Computed values

Formula, Space group, System, Method, Remark, Result, experimental value
corundum-type indium(III) oxide (0001) surface, -, 9.7 Å slab, PBE+D3(BJ), -, E_vac − E_VBM 6.5 eV, In2O3 (Ia-3): ionisation energy 8.15 eV
WMoSe4, "C2/m, no. 12", "isolated sheet, 2-layer slab", DFT (PBE), -, computed min. direct gap 1.315 eV, "bulk WMoSe4 (alloy, P63/mmc): smallest direct gap 1.56 eV (optical absorption at room temperature)"
BaSrTi2O6 (BST50), "Pmm2, no. 25", "Fe_Ti (site 1 of 2), 1 out of 8", r2SCAN meta-GGA, "doubtful: the run may have ended in a false, metastable or unconverged electronic or spin state", substitution energy E_sub 6.8 eV, -
Al5PAs2Sb2, Cm, "neutral As-on-Al antisite (next to 3 As and 1 Sb), 30-atom cell, from the pure elements", r2SCAN meta-GGA, doubtful: it includes the strain energy of another functional's geometry, defect formation enthalpy ΔHf 2.3 eV, -
NiPtSi2, "Pmn21, no. 31", -, PW91, -, "near-Fermi-level density of states (DOS, window half-width ≈ 0.2 eV) 0.292 states/eV per atom", -
B6N5P, "Cm, no. 8", -, DFT (PBEsol), -, computed largest energy gap near the Fermi level 1.179 eV; computed HOMO-LUMO gap 1.179 eV, -
antifluorite magnesium germanide (111) surface, "Fm-3m, no. 225", 3.7 Å slab, WC, doubtful: it includes the strain energy of another functional's geometry, surface energy γ 0.7 J m⁻², -
NaNCO, R3m, "(11-20) surface, 3.5 Å film", DFT-LDA, -, avg. NN distance rNN 1.443 angstrom; separation of the film's two opposite outermost atomic planes 1.862 angstrom; smallest interatomic separation 1.183 angstrom, -
HfZrH4, Imma, "Ti substituting for Zr (site 2 of 2), 1 in 4", MACE-MPA-0 (machine-learned potential), doubtful: it relaxed to a cell whose proportions differ from the given one's by over 8%, substitution energy E_sub 0.3 eV, -
PtPdTe2, "R3m, no. 160", "As_Te (next to 3 Pt), 12.5% As doping", rev-vdW-DF2, -, lattice constant a 3.969 angstrom; unit-cell edge length c 19.84 angstrom; average nearest-neighbor distance at the 3-coordinate dopant site 2.461 angstrom; per-atom volume change ΔV/V0 -1.935 %, -
Cs2ClBr (10-10) surface, "R-3m, no. 166", 4.4 Å slab, DFT (PBE), -, surface energy γ 0.2 J m⁻², -
Mg5S3Se2, "R3m, no. 160", -, rSCAN, -, computed min. direct gap 3.261 eV, -
As2Se2S, -, isolated sheet, DFT (PBE), doubtful: it includes the strain energy of another functional's geometry, E_mix (reference: As2Se3 and As2S3 sheets of the same type) -3.368 meV/atom, -
C (carbon), "R-3m, no. 166", "isolated sheet, 5-layer slab", HSE06 hybrid DFT, doubtful, work function Φ 4.4 eV, "C (graphene, P63/mmc): work function 4.6 eV (monolayer)"
CuAl (11-20) surface, "R-3m, no. 166", 7.0 Å slab, DFT-LDA, doubtful: it includes the strain energy of another functional's geometry, surface energy γ 1.4 J m⁻², -
W3TaS8, "Pmm2, no. 25", "v_S× (site 4 of 4), 24-atom cell, μi = μi(pure element)", PBE+D3(BJ), -, defect formation enthalpy ΔHf 3.2 eV, -
NbZr2CN2, "Cm, no. 8", -, DFT (PBEsol), -, "near-Fermi-level density of states (DOS, window half-width ≈ 0.4 eV) 0.477 states/eV per atom", -
Cd2I2BrCl, -, isolated sheet, DFT (PBE), -, E_vac − E_VBM 6.6 eV, -
In3AlAs4, "P-43m, no. 215", -, PET-MAD-S 1.6 (machine-learned potential), -, bulk modulus K 58 GPa, -
CaSr3Si8, "R32, no. 155", "v_Si× (site 1 of 2), 24-site supercell", SCAN, -, computed HOMO-LUMO gap 0.000 eV, -
Sc4O3Se2S, "C2, no. 5", -, DFT (PBE), -, lattice constant a 10.20 angstrom; b-axis lattice constant 5.978 angstrom; unit-cell edge length c 6.475 angstrom; ρ 4.088 g/cc; avg. NN distance rNN 2.270 angstrom; angle between the a and c axes of the conventional cell 120.7 °, -
NbHfO4, "P-4m2, no. 115", -, DFT (PBEsol), -, lattice constant a 3.542 angstrom; unit-cell edge length c 5.037 angstrom, -
Cr7W6, "R-3m, no. 166", -, PET-OMat-S (machine-learned potential), -, volume 14 Å3/atom, -
Sn2In2Au (010) surface, "Fmm2, no. 42", 9.7 Å slab, r2SCAN meta-GGA, -, "near-Fermi-level density of states (DOS, window half-width ≈ 0.2 eV) 0.405 states/eV per atom", -
SnGeSSe, "Pm, no. 6", "v_S× (next to 3 Ge), 32-atom cell, μi = μi(pure element)", PET-OMat-S (machine-learned potential), doubtful: it includes the strain energy of another functional's geometry, defect formation enthalpy ΔHf 2.1 eV, -
LiInO, "P4/mmm, no. 123", "Hg_In, 1 out of 8", DFT (PBE), -, "near-Fermi-level density of states (DOS, window half-width ≈ 0.4 eV) 0.184 states/eV per atom", -
Al2GaP3 (010) surface, "Cc, no. 9", 17.5 Å slab, HSE06@PBE, -, electron affinity (EA) 4.2 eV, -
Fe2BaPAs, "I4mm, no. 107", -, BLYP, -, "near-Fermi-level density of states (DOS, window half-width ≈ 0.4 eV) 0.703 states/eV per atom", -
TiHfGe2 (010) surface, "Amm2, no. 38", 7.5 Å slab, PET-OMat-S (machine-learned potential), -, surface energy γ 1.5 J m⁻², -
NiAg3, Pm-3m, "(111) surface, 11.3 Å film", DFT (PBE), doubtful: it includes the strain energy of another functional's geometry, surface energy γ 0.9 J m⁻², -
CrTiH (110) surface, "Amm2, no. 38", 7.5 Å slab, DFT (PBEsol), doubtful, computed E_gap 0.0 eV, -
CoPI, "Pca21, no. 29", -, rev-vdW-DF2, -, lattice constant a 5.328 angstrom; b-axis lattice constant 8.171 angstrom; unit-cell edge length c 5.885 angstrom; ρ 5.622 g/cc; avg. NN distance rNN 2.281 angstrom; average spacing between adjacent layers 8.171 angstrom, -